crystal & symmetry & system & measured & theory & theoretical widest gap in the density of states around E$_F$ [eV] & theoretical energy separation between the highest filled and lowest empty states [eV] \\
\hline
MgZnO2 & P3m1 & neutral Zn-on-Mg antisite (site 2 of 2), 32-atom cell & MgZnO2 (alloy, P63mc): band gap = 4.5 eV (film) & HSE06@PBE & 3.362 & 3.362 \\